At the SevenNet-l3i5 (machine-learned potential) level, PbSrS2O6 (space group Pm, no. 6) shows a bulk modulus K of 42 GPa. According to PBEsol, the neutral point defect V_Si (site 2 of 2) in Pt8GeSi3 (space group C2/m, no. 12) (supercell size: 24 atoms) has a D(E) averaged from about 0.4 eV below to about 0.4 eV above EF of 0.320 states/eV per atom. At the PBEsol level, K2O6BrCl (space group R3m) shows a cell volume per atom of 16.8 A^3/atom. According to WC, In3P2As (space group I4/mmm) has a D(E) averaged from about 0.4 eV below to about 0.4 eV above EF of 0.500 states/eV per atom. At the MACE-MPA-0 (machine-learned potential) level, the rubidium iridium copper carbide Rb4IrCuC4 (space group P-3m1, no. 164) shows a bulk modulus K of 36 GPa. At the PBE0@PBE level, a nanosheet of AgSbBr4 (space group P2/m, no. 10) (2-layer slab) shows an ionisation energy of 7.45 eV. According to LDA, the niobium tungsten molybdenum sulfide NbWMo2S8 (space group Pmm2, no. 25) (remark: doubtful) has a D(E) averaged from about 0.4 eV below to about 0.4 eV above EF of 0.233 states/eV per atom. According to PET-MAD-S 1.6 (machine-learned potential), beta-tungsten monoboride has a cell volume per atom of 10.3 A^3/atom. Experimentally, WB (I41/amd) has a volume of 10.27 Å³/atom (diffraction). According to r2SCAN+rVV10, the (10-10) surface plane of titanium niobium carbide TiNbC2 (space group R-3m, no. 166) (t_film = 5.4 Å) has a D(E) averaged from about 0.2 eV below to about 0.2 eV above EF of 0.605 states/eV per atom. According to LDA, Al4N3P(11-20) surface (space group P3m1, no. 156) (t_film = 6.5 Å) has a calculated smallest direct gap of 1.472 eV. At the PBEsol level, a nanosheet of Ge2S3Se (remark: doubtful) shows an ionisation energy of 5.81 eV. According to SCAN, hexagonal lithium zinc antimonide(10-10) surface (space group P63mc, no. 186) (t_film = 7.7 Å) has a calculated energy gap of 0.38 eV. According to MACE-MPA-0 (machine-learned potential), the (100) surface plane of strontium copper germanide SrCu2Ge2 (space group I4/mmm, no. 139) (t_film = 6.3 Å) has a specific surface energy of 0.88 J m-2. At the r2SCAN+rVV10 level, the neutral point defect V_Ta in tantalum molybdenum sulfide TaMoS4 (space group P-6m2, no. 187) (supercell size: 24 atoms) shows a D(E) averaged from about 0.4 eV below to about 0.4 eV above EF of 0.275 states/eV per atom. According to vdW-DF2, the neutral point defect V_Se (site 3 of 3) in Mo2SSe3 (space group P3m1, no. 156) (supercell size: 24 atoms) has a calculated energy separation between the highest filled and lowest empty states of 0.000 eV. According to PBE, the lead cadmium telluride PbCdTe2 (space group R-3m, no. 166) has a VRH shear modulus G of 17.53 GPa, an E_VRH of 46.28 GPa, an elastic stiffness c11 of 65.18 GPa, an elastic stiffness c12 of 31.42 GPa, an elastic stiffness c13 of 32.59 GPa and an elastic stiffness c33 of 62.32 GPa. At the PBEsol level, GaAl2P2As(010) surface (space group Imm2, no. 44) (t_film = 17.6 Å) shows an EA of 4.44 eV. According to PBE, MoGeSi (space group I4mm, no. 107) has an elastic stiffness c33 of 383.9 GPa and an elastic stiffness c44 of 161.5 GPa. At the r2SCAN0 level, a neutral Al vacancy (site 1 of 4) in ZnAl6SiN8 (space group Pm) (32-atom cell) (remark: doubtful) shows a calculated largest Eg near the Fermi energy of 2.232 eV. According to PBEsol, wurtzite gallium(III) arsenide(10-10) surface (space group P63mc, no. 186) (t_film = 10.5 Å) has an ionisation energy of 4.97 eV. When GaAs (F-43m) is measured, the ionisation energy is 5.56 eV. At the PBEsol level, a nanosheet of hafnium tin selenide HfSn3Se8 shows an EA of 5.73 eV. At the r2SCAN level, B substituting for C (site 1 of 3) in Nb3W3C5 (space group Cm) (6.67% B) shows a D(E) averaged from about 0.4 eV below to about 0.4 eV above EF of 0.393 states/eV per atom. At the PBEsol level, the (11-20) surface of wurtzite AlAs (space group P63mc) (4.0 Å film) (remark: doubtful: it includes the strain energy of another functional's geometry) shows a specific surface energy of 0.64 J m-2. According to rev-vdW-DF2, a (10-10) film of Zn (about 11 Å thick) has a work function φ of 4.46 eV. At the PBEsol level, the neutral point defect Si_W (next to 4 Ge and 6 Si) in Mo2W2Ge3Si5 (space group Pm, no. 6) (24-atom cell, μi = μi(pure element)) shows a formation enthalpy of 4.09 eV. According to PBEsol, the (010) surface plane of platinum nickel silicide Pt5NiSi3 (space group Amm2, no. 38) (t_film = 11.3 Å) has a nearest-neighbor distance averaged over all atoms of 2.371 angstrom, a film thickness (nucleus to nucleus) of 9.579 angstrom and a minimum interatomic distance of 2.297 angstrom. According to r2SCAN+D3(BJ), a sheet of SnSSe (space group C2/m) (3 layers) has an ionisation energy of 6.48 eV. According to PBEsol, CaAsP2 (space group C2/m, no. 12) has a cell volume per atom of 20.3 A^3/atom. At the HSE06 level, the barium zirconium titanium oxide Ba2ZrTiO6 (space group Fm-3m, no. 225) shows a calculated energy gap of 3.83 eV. In experiments on Ba2ZrTiO6 (alloy, Pm-3m), the band gap is 3.3 eV (diffuse reflectance). According to PET-OMat-S (machine-learned potential), the cesium lanthanum silicide CsLaSi4 (space group C2221, no. 20) has a cell volume per atom of 24.7 A^3/atom. At the PBEsol level, the (101) surface of Ni2B (space group I4/mcm) (8.1 Å film) (remark: doubtful: it includes the strain energy of another functional's geometry) shows a specific surface energy of 2.68 J m-2. According to LDA, Ga substituting for Si in SiC (space group I-4m2) (under -1.2% of biaxial strain in the (001) plane, 1 in 16) (remark: doubtful) has a net spin magnetisation per cell of 0.000 Bohr magnetons and a max. atomic spin moment ms of 0.000 Bohr magnetons.